Simulation summary

When Cs2AgSbCl6 double perovskite (Fm-3m) (+1.8% shear strain between [110] and [001]) is calculated with HSE06@PBE, the theoretical band gap is 2.16 eV.
When rhombohedral yttrium scandium nitride (YSc₆N₇) (R3̄m) is calculated with DFT-LDA (remark: doubtful: it includes the strain energy of another functional's geometry), the ΔH_f is -2.34 eV/atom.
When SnTi3Se8 (P-4) (on the lattice of SnGe3Se8) is calculated with WC, the theoretical minimum direct energy gap is 0.917 eV.
We ran PBE+D3(BJ)-ATM on tetragonal ordered Zr₀.₅Ti₀.₅O₂ (P4/mmm) and found that its ΔH_f is -3.08 eV/atom. In experiments on ZrTiO4 (alloy, Pbcn), the formation enthalpy is -2024 kJ/mol (298.15 K, oxide-melt solution calorimetry).
When cubic perovskite cesium cadmium fluoride is calculated with GGA-PBEsol, the mass per unit volume is 5.668 g/cm³, the average nearest-neighbor distance is 2.413 Å, the cell length a is 4.458 Å and the mean distance between the cadmium site and the 6 closest atoms is 2.229 Å. Experimentally, it has a density of 5.639 g/cm³ (perovskite (cubic), 298 K, X-ray) and a = 4.467 Å (cubic perovskite, 300 K, synchrotron powder x-ray diffraction).
We ran PET-OMAD-S (machine-learned potential) on rhombohedral Cu-In compound CuIn (R3̄m) and found that its volume per atom is 17.3 Å³/atom.
When PdCo3 (Pm-3m) (on the lattice of PdCu3) is calculated with WC, the density of electronic states g(E) within roughly 0.2 eV on either side of the Fermi level is 1.163 states/eV per atom, the average v_F is 3.109 10⁵ m/s, the spin polarization around the Fermi energy is -73.84 % and the largest local spin magnetic moment μ_spin is 1.817 Bohr magnetons.
When trigonal CdHg₂SeTe₂ (P3m1) (+5.4% [11̄00]/[112̄0] shear strain) is calculated with r²SCAN, the lowest zone-centre optic mode frequency (negative when imaginary) is 18.68 1/cm.
We ran bond-order (force field) on tetragonal ordered Zn₀.₅Cd₀.₅Te (P4̄m2) (+2.4% (001) biaxial strain) and found that its strain energy per atom is 6.161 meV/atom and its mean biaxial stress (tension positive) is 1.324 GPa.
When cubic Al₃BN₄ (P4̄3m) is calculated with GW (G0W0 from PBE), the theoretical band gap is 4.63 eV.
We ran GGA-PBE on VMoZn6 (P4/mmm) (+0.8% biaxial strain in the (100) plane) and found that its density of electronic states g(E) within roughly 0.2 eV on either side of the Fermi level is 0.313 states/eV per atom.
We ran GGA-PBEsol on L12 Pt₃Ti (Pm3̄m) (+0.5% (110) biaxial strain) (remark: doubtful: the k-mesh, or the interpolation on it, may be too coarse) and found that its density of electronic states g(E) within roughly 0.2 eV on either side of the Fermi level is 0.368 states/eV per atom.
We ran r²SCAN on monoclinic BiF₂NiO₂ (C2/c) and found that its net spin moment is 0.50 μB/atom.
When orthorhombic ordered FeSe₀.₅S₀.₅ (Pmc2₁) is calculated with WC (remark: doubtful: it includes the strain energy of another functional's geometry), the ΔH_f is -0.31 eV/atom.
When hexagonal B₃N₄Sc (P6̄m2) is calculated with PBE+D3(BJ), the volume per atom is 10.9 Å³/atom.
When cubic palladium nickel silicide (PdNiSi) (F4̄3m) is calculated with GGA-PBEsol, the ΔH_f is -0.19 eV/atom.
We ran GGA-PBE on rhombohedral nickel mercury phosphide (Ni₂Hg₃P₁₀) (R3m) and found that its theoretical E_CBM − E_VBM over the mesh k-points only (may exceed the true E_g, taken as 0 if below 0.1 eV) is 0.00 eV.
When monoclinic O₆Si₂Zr (C2) is calculated with GGA-PBE, the volume per atom is 16.3 Å³/atom.
When YAlN2 (C2/m) is calculated with PET-MAD-S 1.6 (machine-learned potential), the lowest zone-centre optic mode frequency (negative when imaginary) is -102.4 1/cm.
We ran AM05 on trigonal Bi₄GeTe₇ (P3̄m1) (at p = 3 GPa) and found that its conduction-band effective mass is 0.10 mₑ. When Bi4GeTe7 (P-3m1) is measured, the electron mass is 0.27 m_e (conductivity mass, strongly degenerate n-type, reflectivity).
When tetragonal lithium lead tantalum oxide (Li₂PbTa₂O₇) (I4/mmm) is calculated with SevenNet-0 (machine-learned potential), the volume per atom is 12.3 Å³/atom.
We ran DFT-LDA on trigonal lanthanum yttrium oxide (P3̄m1) and found that its volume per atom is 14.2 Å³/atom.
When rhombohedral ordered Mg₀.₅Zn₀.₅O (R3̄m) is calculated with HSE06@PBE, the theoretical band gap is 4.48 eV. When Mg0.5Zn0.5O (alloy, P63mc) is measured, the band gap is 4.5 eV (film).
We ran GGA-PBEsol on KNaFe4As4 (Cmmm) (no spin) and found that its density of electronic states g(E) within roughly 0.2 eV on either side of the Fermi level is 1.067 states/eV per atom.
We ran GGA-PBE on monoclinic Au-Cu-Sn compound AuCu₃Sn₄ (P2/m) and found that its ΔH_f is -0.04 eV/atom.
When O3-NaO₂Rh (+0.75% (0001) biaxial strain) is calculated with GGA-PBE, the strain energy per atom is 1.157 meV/atom and the mean biaxial stress (tension positive) is 2.180 GPa.
We ran PBE+D3(BJ) on trigonal Mg₃SeTe₂ (P3m1) and found that its C13 is 28.31 GPa, its C33 is 66.59 GPa and its C44 is 10.40 GPa.
When rhombohedral Sr-Al compound Sr₅Al₉ (R3̄m) (+2% (0001) biaxial strain, out-of-plane dimension fixed) is calculated with PET-OMAD-S (machine-learned potential), the strain energy per atom is 6.413 meV/atom and the mean biaxial stress (tension positive) is 2.053 GPa.
We ran GGA-PBEsol on TaZrW2 (P2/m) and found that its volume per atom is 17.2 Å³/atom.
We ran PET-OMAD-S (machine-learned potential) on hexagonal lithium zinc sulfide (Li₆ZnS₄) (P6₃mc) (remark: without LO-TO splitting) and found that its highest Γ-point phonon frequency is 457 1/cm.
We ran r²SCAN on a two-dimensional structure of As₃P₃Pb₂Si₄ (remark: doubtful) and found that its electron affinity χ is 4.42 eV.
We ran PET-OMat-S (machine-learned potential) on rhombohedral Ru-Co-Ni-Al compound Ru₂CoNiAl₄ (R3̄m) and found that its C44 is 100.8 GPa, its Poisson's ratio ν_H in the Hill approximation is 0.256, its longitudinal sound speed in the polycrystalline material is 6.850 km s⁻¹, its isotropic aggregate V_S is 3.923 km s⁻¹ and its Debye temperature from elastic constants is 556.3 K.